DFT results

crystal; symmetry; system; functional; computed bandgap energy [eV]; experiment
ordered Hf0.5Ti0.5Ge(010) surface; P2_1/m; 11.4 Å thick; revPBE; 0.0; -
Rb2PtS2; Immm; -; HSE06; 2.4; -
perovskite calcium titanium trioxide(001) surface; Pnma; 8.0 Å thick; PBE; 2.2; bulk CaTiO3 (Pnma): band gap 3.2 eV (powder, 295 K, UV-vis absorption)
In5P2AsSb2(010) surface; Cm; 4.4 Å thick; PBE+D3(BJ); 1.6; -
PtIn2; -; (111) film, about 15 Å thick; LDA; 0.0; -
Ga2AlNP2; -; (010) film, about 7 Å thick (on the ordered crystal's own axes); HSE06@PBE; 2.5; -
NaBiO2; C2/c; -; HSE06@PBE; 2.0; -
N-phase sodium metaniobate(11-20) surface; -; 8.2 Å thick; LDA; 2.7; bulk NaNbO3 (Pbcm): band gap 3.4 eV (photoconductivity)
titanium monosilicide(010) surface; Cmmm; 8.4 Å thick; PW91; 0.0; bulk TiSi (Pnma): band gap 0 eV (metallic, no gap)
ordered Ge0.75Si0.25; R3m; -; HSE06@PBE; 0.9; -
YSc2InN4(100) surface; I-4m2; 9.2 Å thick; PBEsol; 1.0; -
Ga2CS; R3m; (11-20) surface, 7.0 Å film; HSE06@PBE; 1.8; -
AuPd3In; Cm; -; PBE; 0.0; -
CsRbTeSe4; Cm; -; HSE06@PBE; 1.5; -
luzonite Al0.25Ga0.75As; P-43m; -; PBEsol; 0.5; Al0.25Ga0.75As (alloy, F-43m): band gap 1.81 eV (film, 300 K, direct, reflectivity)
Re2RuPtSi2; Pmn21; -; PBE; 0.0; -
gallium(III) antimonide-I; -; -; HSE03; 0.7; band gap 0.72 eV (cubic, 300 K)
AgNiIn; I4mm; -; LDA; 0.0; -
rock-salt caesium chloride(001) surface; Fm-3m; 3.5 Å thick; HSE06@PBE; 5.6; bulk CsCl (Pm-3m): band gap 8.1 eV
PtBi2; I4/mmm; (100) surface, 6.8 Å film; LDA; 0.0; bulk PtBi2 (Pa-3): band gap 0 eV (a metal, no gap)
CoCuAl2(010) surface; Cmmm; 5.6 Å thick; PBE; 0.0; -
stannic sulfide(001) surface; Fd-3m; 7.8 Å thick; HSE06@PBE; 1.9; bulk SnS2 (berndtite, P-3m1): band gap 2.1 eV
CaCdF4; Pmmn; (100) surface, 7.8 Å film; PBE+D3; 3.8; -
Ni2GaBi; Pmn2_1; -; AM05; 0.0; -